ordered HfGe₀.₅Si₀.₅O₄ (I4̄) by PBE => calculated lowest direct band-gap energy E_dir 4.771 eV
ordered W₀.₅Mo₀.₅S₂ (Pm), ε_biax = -1% in the (001) plane by PBE+D3(BJ) => calculated lowest direct band-gap energy E_dir 1.537 eV [lab value: unstrained W0.5Mo0.5S2 (alloy, 2H, P63/mmc): smallest direct gap 1.94 eV (80 K, reflectance spectroscopy)]
anatase titanium dioxide by TPSS => calculated lowest direct band-gap energy E_dir 2.537 eV [lab value: smallest direct gap 3.5 eV (anatase)]
ordered Zr₀.₅Hf₀.₅O₂ (P2₁), lattice fixed to that of ZrTiO₄ by r2SCAN => calculated lowest direct band-gap energy E_dir 4.707 eV
SiGe (R-3m), +2% uniaxial strain along [11-20] by GW (G0W0 from PBE) => calculated lowest direct band-gap energy E_dir 1.157 eV
BiSbSe₂Te (R3m) by LDA => calculated lowest direct band-gap energy E_dir 0.265 eV [lab value: BiSbSe2Te (alloy, R-3m): band gap 0.26 eV (5 K, onset of infrared transmittance)]
anatase hafnium oxide (I4₁/amd), shear strain of +2.4% between the [110] and [001] directions by HSE06@PBE => calculated lowest direct band-gap energy E_dir 6.576 eV [lab value: unstrained HfO2 (phase not stated): smallest direct gap 5.9 eV]
MoSSe (P3m1), ε_biax = +1.5% in the (0001) plane by HSE06@PBE => calculated lowest direct band-gap energy E_dir 1.143 eV